First-principles data

- delta-molybdenum mononitride [P6_3mc]: DFT (r2SCAN) E_f -0.51 eV atom⁻¹ [lab value: MoN (phase not stated): formation enthalpy = -17 kcal/mol]
- VAu3 [Pm-3m], on the lattice of VRh3: hybrid DFT (HSE06) bulk modulus 482 GPa
- K3AsP2 [C2/c], -0.8% uniaxial strain along [100]: DFT-PBEsol maximum first-shell bond length around potassium 3.617 Å, average transverse strain 0.551 %
- MgZnPbMnO6 [R3]: PBEsol+DMFT largest screened d-shell local moment in the paramagnetic phase 2.971 μ_B, maximum instantaneous local moment of a d shell 3.176 μ_B
- tetragonal triuranium silicide, +2.4% biaxial strain in the (100) plane: rMS-RPBEl DOS within ~0.2 eV of EF 2.304 states/eV per atom
- Ti3NiS6 [R-3], +3% uniaxial strain along [1-100]: PET-OMAD-S (machine-learned potential) atomic volume 16.3 Å^3/atom [lab value: unstrained Ti3NiS6 (R-3): volume = 16.95 Å³/atom (diffraction)]
- W2Co3PtNi2 [Pmm2]: DFT (LDA) (remark: doubtful: it includes the strain energy of another functional's geometry) E_f -0.08 eV atom⁻¹
- RbYIn2Br6 [R3], -0.8% biaxial strain in the (10-10) plane: DFT (r2SCAN) strain energy per atom 0.075 meV/atom, half-trace of the in-plane stress tensor (compression negative) -0.033 GPa
- Zn4Te2SSe [Cm]: DFT-PBEsol E_f -0.52 eV atom⁻¹
- NaLaHf2O6 [P4/mmm]: DFT (r2SCAN) density ρ 7.552 g/cc, ⟨dNN⟩ 2.192 Å, lattice constant a 4.052 Å, cell length c 8.234 Å, mean distance between the hafnium site and the 6 closest atoms 2.050 Å
- V7Cu [I4/mmm]: DFT (r2SCAN) density ρ 6.686 g/cc, ⟨dNN⟩ 2.533 Å, lattice constant a 4.174 Å, cell length c 11.98 Å, mean distance between the copper site and the 8 closest atoms 2.585 Å
- sodium thioarsenate (Na3AsS4) [Pmn2_1]: DFT (r2SCAN) E_f -0.89 eV atom⁻¹
- TaNbAl6 [Cmmm]: DFT-PBEsol DOS within ~0.4 eV of EF 0.173 states/eV per atom, G_Hill 110.7 GPa, VRH Young's modulus 261.5 GPa, Poisson's ratio from the Hill-averaged bulk and shear moduli 0.181, polycrystalline P-wave velocity 7.004 km/s, S-wave velocity of the polycrystalline material 4.372 km/s
- Co2NiCu [P2_1/m], -3% uniaxial strain along [100]: hybrid DFT (HSE06) (remark: doubtful: the cells may be in different spin or electronic states, so their differences needn't come from the stated change) DOS within ~0.2 eV of EF 0.265 states/eV per atom, electron spin polarization in an energy window around EF -28.33 %, largest atomic spin magnetic moment 2.078 μ_B
- C2H8FN4O4P [Cc], at 4.5 GPa: PET-MAD-S 1.6+D3(BJ) (machine-learned potential) atomic volume 7.8 Å^3/atom [lab value: C2H8FN4O4P (Cc) at ambient pressure: volume = 9.40 Å³/atom (120 K, diffraction)]
- La2Ir3AlSi4 [P-4m2], at 1.5 GPa: BEEF-vdW atomic volume 18.0 Å^3/atom
- MgSn3O4 [P4mm], at 1 GPa: revTPSS directionally averaged hole effective mass (harmonic mean) 0.896 mₑ
- Ta3WFe2 [P4/mmm]: DFT-PBEsol lattice constant a 3.118 Å, cell length c 9.192 Å, density ρ 15.57 g/cc, ⟨dNN⟩ 2.671 Å
- Y3ScGeBiTe2 [Pm]: MS-PBEl DOS within ~0.2 eV of EF 0.297 states/eV per atom
- WNb6 [I4/mmm]: PET-OMat-S (machine-learned potential) lowest q = 0 optical phonon frequency ν_opt (minus sign if imaginary) 34.40 cm⁻¹
- Ba2CaNbSe6 [C2/m]: DFT (r2SCAN) mean distance between the Se site and its first-shell neighbors 2.573 Å
- Zn7Al [Fm-3m]: SG4 atomic volume 14.5 Å^3/atom
- Nb2Ir3Co3 [P-6m2]: PET-OMat-S (machine-learned potential) G_Hill 126.8 GPa, VRH Young's modulus 325.5 GPa, elastic stiffness constant C11 443.6 GPa, elastic stiffness constant C12 177.0 GPa, elastic stiffness constant C13 138.5 GPa, elastic stiffness constant C33 463.5 GPa
- B19 WIr [Pmma]: DFT-PBEsol bulk modulus 363 GPa
- digallium pentatelluride (Ga2Te5) [I4/m]: hybrid DFT (HSE06) lattice constant a 8.104 Å, cell length c 6.917 Å, density ρ 5.684 g/cc, ⟨dNN⟩ 2.700 Å, shortest Ga nearest-neighbour distance 2.648 Å, maximum first-shell bond length around gallium 2.648 Å [lab value: a = 7.913, c = 6.848 Å (X-ray diffraction), density = 5.85 g/cm³ (tetragonal, single crystal, directly measured density)]
- ZrVNbSb [I4/mmm]: hybrid DFT (HSE06) calculated band gap 0.00 eV
- Ca2LaPt2PdGa3 [Amm2]: vdW-DF-cx (remark: doubtful: it includes the strain energy of another functional's geometry) E_f -0.87 eV atom⁻¹
- C5H8F4N2O [C2/c], at 1 GPa: r2SCAN+D3(BJ) lattice constant a 9.874 Å, unit-cell edge length b 10.40 Å, cell length c 6.643 Å, density ρ 1.914 g/cc, ⟨dNN⟩ 1.227 Å, shortest C nearest-neighbour distance 1.089 Å [lab value: C5H8F4N2O (C2/c): a = 10.33, b = 10.607, c = 6.864 Å (93 K, on the paper's own axes)]
- SbAlCl6 [C2/m], +1% biaxial strain in the (010) plane: HSE06+D3 lattice constant a 14.77 Å, unit-cell edge length b 11.47 Å, cell length c 6.560 Å, density ρ 2.306 g/cc, ⟨dNN⟩ 2.206 Å, shortest Sb nearest-neighbour distance 2.317 Å
- Hf5C4O [R-3m]: DFT (r2SCAN) DOS within ~0.2 eV of EF 0.264 states/eV per atom
- Ca2Pb3O8 [C2/m]: SevenNet-l3i5 (machine-learned potential) lowest q = 0 optical phonon frequency ν_opt (minus sign if imaginary) 71.58 cm⁻¹
- HfFeGa2 [Cmcm]: DFT-PBEsol atomic volume 14.9 Å^3/atom [lab value: HfFeGa2 (Pnma): volume = 15.50 Å³/atom (diffraction)]